Computed values

r²SCAN run on Ni (Fm-3m) finished: Debye temperature (elastic) = 519.7 K [experiment: Debye temperature = 375 K (coarse-grained)]
MACE-MPA-0 (machine-learned potential) run on CoAgCu (P3m1) finished: Voigt–Reuss–Hill shear modulus = 43.53 GPa, polycrystalline Young's modulus (Hill) = 116.8 GPa, elastic stiffness coefficient c11 = 218.3 GPa, elastic stiffness coefficient c12 = 113.5 GPa, elastic stiffness coefficient c13 = 63.43 GPa, elastic stiffness coefficient c33 = 198.6 GPa
MACE-MPA-0 (machine-learned potential) run on Pb4Sn3Si3 (Cm) finished: B0 = 40 GPa
PBEsol run on mercury(II) sulfide (P3121) finished: density of states within about 0.2 eV of the Fermi energy = 0.369 states/eV per atom
r²SCAN run on In7AlN6Sb2 (Pm) finished: density of states within about 0.4 eV of the Fermi energy = 0.140 states/eV per atom
r²SCAN run on ZrSiN2O (P21) finished: heat of formation = -1.95 eV/atom
PBE run on Cd5S2Se2Te (I4mm) finished: density of states within about 0.2 eV of the Fermi energy = 0.128 states/eV per atom
PBEsol run on GeSi2N4 (Cc), -1% biaxial strain in the (001) plane finished: atomic volume = 10.1 Å³ per atom
PBE run on Sb3In2 (P-3m1) finished: density = 6.418 g/cm3, avg. NN distance rNN = 3.094 angstrom, a = 4.505 angstrom, c-axis length = 8.757 angstrom, avg. 1NN shell distance (Sb site) = 3.500 angstrom
PBEsol run on SnPdNiAu (P3m1), biaxially strained by +2.4% in the (11-20) plane finished: density of states within about 0.2 eV of the Fermi energy = 0.503 states/eV per atom, mean carrier speed at the Fermi energy = 4.712 10⁵ m/s, strain energy = 4.207 meV per atom, mean biaxial stress (tension positive) = 1.548 GPa
MACE-MPA-0 (machine-learned potential) run on In2CuSe3Br (P1), uniaxial [100] strain of +2% finished: strain energy = 0.593 meV per atom, uniaxial stress (tension positive) = 0.335 GPa
PBE run on TiHfS4, 2D sheet, ε_biax = +1% in plane finished: strain energy = 1.676 meV per atom, average in-plane stress (tensile positive) = 0.914 N/m
r²SCAN run on rock-salt PbTe (Fm-3m) finished: atomic volume = 34.9 Å³ per atom [experiment: volume = 33.61 Å³/atom (298 K, diffraction)]
GFN1-xTB (tight binding) run on GeSi4C7 (P-6), +1.5% shear strain between [11-20] and [1-100] finished: strain energy = 1.249 meV per atom, shear stress component = 1.801 GPa
r²SCAN run on Mo2Ti2CN (I-4m2), biaxially strained by +2.4% in the (100) plane finished: atomic volume = 13.1 Å³ per atom
PBE run on 2H-gold finished: lowest zone-center optical phonon frequency (negative if imaginary) = 36.84 1/cm
PBEsol run on NbV2TiO8 (Pm), uniaxial [001] strain of -1.5% finished: calculated band gap = 0.00 eV
LDA run on Bi3N5 (Imm2) finished: heat of formation = 1.13 eV/atom
PBE+D4 run on bismuth sulphide, 2D sheet finished: electron affinity = 5.27 eV
GW (G₀W₀@LDA) run on 2H-tungsten(IV) selenide (remark: doubtful) finished: calculated band gap = 2.20 eV [experiment: band gap = 1.32 eV (layered bulk crystal, scanning tunnelling spectroscopy)]
PBE run on In3AlSc2N6 (P1), under 2.5 GPa finished: first-shell In bond distance (max.) = 2.207 angstrom, ΔV/V0 = -1.749 %
r2SCAN+rVV10 run on GaTiCl6 (R3) finished: me* = 2.85 m_0
PBEsol run on Sn3HfO8 (Pmmm), +4.5% equibiaxial strain in (010), other strain components zero finished: calculated band gap = 0.70 eV
PBEsol run on Mo2TiHf (P2/m) finished: minimum first-shell distance around Hf = 2.730 angstrom, first-shell Hf bond distance (max.) = 3.221 angstrom